Computed values

compound, space group, case, observed, method, remark, result
Fe₆Ge₆Hf(101̄1) slab, P6/mmm, 7.5-Å-thick slab, -, DFT (PBEsol), not the ground state, average nearest-neighbor distance 2.433 angstrom; vertical distance between the film's topmost and bottommost nuclei 6.444 angstrom; minimum interatomic distance 2.304 angstrom
MgO (magnesium oxide), Pm3̄n, "(001) surface, 9.4-Å-thick slab", -, DFT (PBE), -, average nearest-neighbor distance 1.932 angstrom; vertical distance between the film's topmost and bottommost nuclei 8.583 angstrom; minimum interatomic distance 1.880 angstrom
AlB₂N₂P(100) slab, Imm2, 3.8-Å-thick slab, -, DFT (r2SCAN), -, density of states within about 0.2 eV of the Fermi energy 0.359 states/eV per atom
ordered Ga₀.₂Al₀.₈Sb, Cm, "neutral antimony antisite on the gallium site (Sb_Ga), cell size N_atoms = 50", "Ga0.2Al0.8Sb (alloy, F-43m): band gap = 1.49 eV (300 K, cast ingot, p-type 8.6e17 to 2.8e18 cm-3, optical)", DFT (r2SCAN), doubtful, theoretical largest energy gap near the Fermi level 0.629 eV
TiSi, Cmmm, "(010) surface, 16.8 Å film", -, DFT (PBE), -, γ_surf 1.16 J m-2
stishovite (SiO2), P42/mnm, "(110) surface, 11.9 Å film", SiO2 (amorphous): ionisation energy = 9.4 eV, DFT (PBEsol), -, E_vac − E_VBM 7.99 eV
CaHfSi₂, Amm2, -, -, rVV10, -, N(EF) 0.420 states/eV per atom; average electron speed at the Fermi level 4.693 10⁵ m/s
B2 AgSc, Pm3̄m, "neutral vacant scandium site (Va_Sc), supercell of 32 atoms, under scandium-rich conditions", -, MACE-MPA-0 (machine-learned potential), -, defect formation energy 1.85 eV
N₂OSiTi, Cc, -, -, DFT (PBEsol), -, ΔHf -1.72 eV atom⁻¹
Ta2NbSi6, C222, "neutral Nb-on-Ta antisite, 36-atom cell, from the pure elements", -, PET-OMat-S (machine-learned potential), -, defect formation energy -0.21 eV
CaF₈MgSr₂, I4/mmm, -, -, DFT (PBEsol), -, ΔHf -3.76 eV atom⁻¹
Sb2Se3, -, sheet, -, DFT (PBEsol), -, lattice constant a 3.970 angstrom; b-axis length 9.970 angstrom; distance between the outermost atomic planes 6.008 angstrom
Au₂Li₇N₃, R3̄m, -, -, PET-MAD-S 1.6 (machine-learned potential), -, ΔHf -0.40 eV atom⁻¹
As₃Cs₆In, P2₁/m, -, -, DFT (PBE), -, theoretical Eg 0.53 eV
AgInTe₂ (silver indium telluride), I4̄2d, -, "formation enthalpy = -115 kJ/mol (at 298 K, by electromotive force measurements)", SevenNet-0 (machine-learned potential), -, ΔHf -0.31 eV atom⁻¹
Nb₂O₁₀TaV, P4̄, "neutral vanadium antisite on the niobium site, cell size N_atoms = 28", -, AM05, -, theoretical largest energy gap near the Fermi level 1.574 eV; theoretical HOMO-LUMO gap 1.574 eV